First-principles data

Ba2MgO3 [Immm] was studied in DFT (LDA) (remark: doubtful), where its hole effective mass m_h* harmonically averaged over directions equals 1.544 m_0.

Within DFT-r2SCAN, AuAg3 [P63/mmc] is found to have a basal-plane ρ_e-ph at room temperature of 3.024 μΩ cm, a phonon contribution to the c-axis resistivity at room temperature of 2.829 μΩ cm, a λ_e-ph of 0.173 and an electronic MFP λ_e (T = 300 K) of 34.29 nm.

V2TiSiC4 [P3m1] was studied in DFT-PBEsol, where its calculated VBM–CBM gap equals 0.00 eV.

Within SevenNet-0 (machine-learned potential), ordered Mg0.4Zn0.6S0.8Te0.2 [R3m] (biaxially strained by +0.75% in the (0001) plane) is found to have a volume per atom of 23.4 Å³/atom.

Within MACE-MPA-0 (machine-learned potential), YV2Al4 [I4/mmm] is found to have a min. optical phonon freq. at Γ (imag. as negative) of 130.9 cm^-1.

Fe2GeS4 [I-42m] was studied in DFT-PBEsol, where its net magnetic moment μ equals 0.00 μ_B/atom.

Within HLE17, LaZrPO6 [P312] is found to have a calculated VBM–CBM gap of 2.49 eV.

Within MACE-MPA-0 (machine-learned potential), K2CaIBr3 [Cm] (+1% uniaxial strain along [010]) is found to have a strain energy E_s of 0.299 meV atom⁻¹ and a uniaxial stress (tension positive) of 0.258 GPa.

the potassium scandium chloride K3ScCl6 [R-3] was studied in MACE-MPA-0 (machine-learned potential), where its elastic stiffness coefficient c44 equals 6.33 GPa, its isotropic Poisson ratio (VRH) equals 0.314, its polycrystalline longitudinal elastic wave velocity v_l equals 3.545 km/s, its polycrystalline transverse sound velocity equals 1.846 km/s and its θ_D^el equals 194.1 K.

Ca2MgB2O6 [C2/m] was studied in DFT-PBEsol, where its m_e* equals 0.85 m_0.

Sc2ZrIn intermetallic [P4/mmm] ((001) in-plane biaxial strain of +2%, no out-of-plane cell relaxation) was studied in DFT-PBEsol, where its density of states within about 0.2 eV of the Fermi energy equals 0.992 states/eV per atom, its mean Fermi velocity ⟨v_F⟩ equals 2.864 10⁵ m/s, its strain energy E_s equals 8.251 meV atom⁻¹ and its mean in-plane stress σ_∥ (positive = tensile) equals 3.034 GPa.

ScTiAg4Al2 intermetallic [P4/mmm] was studied in optB88-vdW, where its volume per atom equals 17.2 Å³/atom.

Within PET-OMat-S (machine-learned potential), Fe6Co4NiPt [C2/m] is found to have a formation enthalpy of -0.03 eV/atom.

In4AlAs4Sb [R3m] (+2.25% shear strain between [1-100] and [11-20]) was studied in DFT-r2SCAN, where its min. optical phonon freq. at Γ (imag. as negative) equals 32.08 cm^-1.

CoPdNi2 intermetallic [R3m] (biaxially strained by -1.2% in the (0001) plane) was studied in DFT-r2SCAN, where its min. optical phonon freq. at Γ (imag. as negative) equals 73.19 cm^-1.

the tin platinum selenide Sn2PtSe6 [P-3m1] was studied in rVV10, where its calculated VBM–CBM gap equals 0.00 eV.

Within DFT-HSE06, ScIr2Ga [Fm-3m] (+1% biaxial strain in the (110) plane) is found to have a volume per atom of 15.1 Å³/atom.

Within PET-OMat-S (machine-learned potential), Cs2MoF5 [P4/mmm] (+1.5% biaxial strain in the (001) plane, other dimensions held) (remark: not the ground state) is found to have a strain energy E_s of 1.144 meV atom⁻¹ and a mean in-plane stress σ_∥ (positive = tensile) of 0.480 GPa.

Within PET-MAD-S 1.6 (machine-learned potential), Rh2CdPb3 intermetallic [Fmmm] is found to have a volume per atom of 23.5 Å³/atom.

Within DFT-HSE06, the lutetium bismuth oxide Lu3BiO3 [C2/m] is found to have a calculated VBM–CBM gap of 0.52 eV.

the copper tin silicide Cu5SnSi [P4/mmm] was studied in DFT-HSE06, where its density of states within about 0.2 eV of the Fermi energy equals 0.247 states/eV per atom.

LaCoAl5 [P4/mmm] (at 6 GPa) was studied in DFT-PBEsol, where its density of states within about 0.2 eV of the Fermi energy equals 0.264 states/eV per atom.

Within r2SCAN+rVV10, Nb3Pt2 [I4/mmm] is found to have a formation enthalpy of -0.57 eV/atom.

ordered Cs0.5RbK0.5S [P-4m2] was studied in DFT-PBEsol, where its direction-averaged optical dielectric constant equals 3.354, its static refractive index n(0) averaged over directions equals 1.831 and its birefringence (n_e − n_o) equals 0.002.

Within HLE16, CaYPS [R3m] is found to have a direction-averaged optical dielectric constant of 6.977 and a static refractive index n(0) averaged over directions of 2.641.

Within PBEsol+D3, Zn2SeS [Cm] is found to have a formation enthalpy of -0.67 eV/atom.

Within DD-RSH-CAM, ordered InPSTe2.5Se0.5 [P1] (under uniaxial strain of +0.5% in the [010] direction) is found to have a calculated VBM–CBM gap of 1.54 eV.

NaGaSe2 [I-42d] was studied in DFT-HSE06, where its formation enthalpy equals -0.99 eV/atom.

Within SevenNet-l3i5 (machine-learned potential), GaSnIO6 [P312] (remark: without LO-TO splitting) is found to have a maximum zone-center phonon frequency (no LO-TO splitting) of 610 cm^-1.

Within DFT (LDA), the vanadium selenide VSe2 [R-3m] is found to have a net magnetic moment μ of 0.00 μ_B/atom.

Within SevenNet-0 (machine-learned potential), SrCO3 [R3m] (under uniaxial strain of +1.5% in the [0001] direction) is found to have a volume per atom of 13.6 Å³/atom. As measured, unstrained SrCO3 (Pnma) has a volume of 12.95 Å³/atom (diffraction).

Within vdW-DF3-opt2, K4H3Br [Pmmm] is found to have a volume per atom of 26.2 Å³/atom.